Calculated properties

With r2SCAN meta-GGA, we obtain for MnP2SrW (space group I-4m2) an unscreened Drude ħω_p of 3.15 eV, a lowest principal unscreened plasma frequency of 2.13 eV, a lowest plasmon energy of 17.03 eV, an opaque-surface solar absorptance α_sol of 55 %, a luminous transmittance T_lum for a 10 nm thin film of 34 % and an energy width ΔE of the hyperbolic window of 0.00 eV.
Calculations on C15 Al2Gd with r2SCAN meta-GGA yield a second-order elastic constant C11 of 177 GPa, a second-order elastic constant C12 of 33.8 GPa and a second-order elastic constant C44 of 66.4 GPa. When it is measured, the C11 is 161 GPa, the C12 is 34.92 GPa (4 K, measured elastic constants) and the C44 is 64.61 GPa (4 K, measured elastic constants).